Computed values

[PBE] Cd3HgSeS3 in Pm: hole mass (harmonic mean over directions) = 0.192 m_e, energy of mixing from Cd3HgSe4 and Cd3HgS4 in the Pm structure = 8.254 meV/atom
[r2SCAN] Si3CSn2 in Imm2: calculated band gap = 0.00 eV
[MACE-MPA-0 (machine-learned potential)] Ba2SrCa3Hg4 in Pm: formation energy = -0.43 eV per atom
[PET-OMAD-S (machine-learned potential)] Ga4C3 in R-3m: shear modulus (Hill average) = 89.48 GPa, Young's modulus (Hill average) = 221.2 GPa, elastic constant C11 = 292.5 GPa, elastic constant C12 = 109.6 GPa, elastic constant C13 = 59.97 GPa, elastic constant C33 = 231.8 GPa
[GFN1-xTB (tight binding)] SnSi4CGe4 in Cm, neutral point defect Si_Ge (site 2 of 4), simulation box of 30 atoms: density of states within about 0.4 eV of the Fermi level = 0.100 states/eV per atom
[LDA] Al4SbPAs2 in Pm: energy of mixing from Al2PAs and Al2SbAs in the Pmn21 structure = 18.09 meV/atom
[LDA] copper, (111) slab, d_slab = 8.3 Å: density of states within about 0.2 eV of the Fermi level = 0.331 states/eV per atom
[PBE] HfCoNiSi2 in I-4m2, (100) slab, d_slab = 3.7 Å: mean distance to the nearest neighbour = 2.261 Å, distance between the film's outermost nuclei = 3.002 Å, shortest distance between two atoms = 2.209 Å
[PBEsol] gupeiite (triiron silicide), (110) slab, d_slab = 7.9 Å: density of states within about 0.2 eV of the Fermi level = 0.936 states/eV per atom, spin polarisation near the Fermi level = -35.04 %, largest spin moment on one atom = 2.628 μB
[r²SCAN+D3(BJ)] orthorhombic SiSe2 in Ibam: lattice constant a = 5.941 Å, lattice constant c = 5.839 Å [measured: a = 5.998, b = 9.669, c = 5.851 Å (diffraction, on the paper's own axes)]
[PBEsol] ScCu2N2I in P-6m2, (11-20) surface, 9.7 Å film: density of states within about 0.2 eV of the Fermi level = 0.566 states/eV per atom
[MACE-MPA-0+D3(BJ) (machine-learned potential)] ordered AlSb0.5P0.5 in Cm: volume = 23.9 Å³ per atom
[PBE] ZrNbN2 in P-6m2, (11-20) slab, d_slab = 9.2 Å: surface energy = 2.29 J/m²
[PBE] perovskite sodium zinc fluoride, (001) slab, d_slab = 10.8 Å (remark: doubtful: it includes the strain energy of another functional's geometry): surface energy = 0.39 J/m²
[PBEsol] Nb2AlC MAX phase in P63/mmc: lattice constant a = 3.091 Å, lattice constant c = 13.84 Å, density = 6.518 g/cm³, mean distance to the nearest neighbour = 2.340 Å, shortest distance between two atoms = 2.169 Å [measured: a = 3.107, c = 13.888 Å (X-ray diffraction), density 6.34 g/cm³ (polycrystal)]
[MACE-MPA-0+D3(BJ) (machine-learned potential)] CsCl-type RbI in Pm-3m, S substituting for I, 1 in 16: substitution energy = 2.32 eV
[rVV10] cobalt, (001)-oriented film, ~10 Å thick, outermost Co replaced by Ir: work function = 5.62 eV
[PET-OMAD-S (machine-learned potential)] hcp manganese in P63/mmc, (0001) slab, d_slab = 16.1 Å: surface energy = 3.11 J/m²
[PET-MAD-S 1.6 (machine-learned potential)] TaNbN in P4/nmm: shear modulus (Hill average) = 117.8 GPa, Young's modulus (Hill average) = 304.3 GPa, elastic constant C11 = 413.4 GPa, elastic constant C12 = 212.3 GPa, elastic constant C13 = 152.1 GPa, elastic constant C33 = 356.2 GPa
[PBE] A15 Mo3Al in Pm-3n: density of states within about 0.4 eV of the Fermi level = 0.430 states/eV per atom
[PBE] gallium phosphide, neutral point defect Va_Ga, simulation box of 32 atoms: mean outward shift of the defect site's first shell of neighbours = -0.103 Å, largest shift of a host atom = 0.103 Å
[PBEsol] KSnAs in P63mc, (10-10) surface, 7.1 Å film: ionization potential = 3.22 eV
[r²SCAN+rVV10] BiSbTe3 in R3m, nanosheet, 1-layer slab (remark: doubtful): ionization potential = 5.23 eV
[PBE] calcite-type indium borate in R-3c, point defect Si_B, substituted fraction x = 1/8: substitution energy = 2.10 eV
[PBEsol] ordered HgS0.2Te0.8 in R3m: density of states within about 0.4 eV of the Fermi level = 0.036 states/eV per atom
[PBE] Al2Pd3 in I4/mmm: volume = 14.7 Å³ per atom
[PW91] Ga2CO in P3m1, (11-20) surface, 8.3 Å film (remark: doubtful): work function = 4.91 eV
[PBE] A15 V3Co, point defect Ni_Co, substituted fraction x = 1/8: lattice constant a = 4.651 Å, mean distance from the doped site to its 12 nearest neighbours = 2.613 Å, change in volume per atom = 0.170 %
[HSEsol] ZnSnAs2 in P3m1, (11-20) surface, 6.3 Å film: ionization potential = 5.56 eV
[PBE] K2Na3Br5 in I4/mmm, Cs substituting for K, 1 in 10 (remark: doubtful: it includes the strain energy of another functional's geometry): substitution energy = 0.31 eV
[vdW-DF-C09] Ge2SiN4 in P21/m, (010) slab, d_slab = 4.5 Å: calculated band gap = 0.53 eV
[PBEsol] magnesium tantalate in P42/mnm, (001) slab, d_slab = 9.2 Å: surface energy = 2.14 J/m²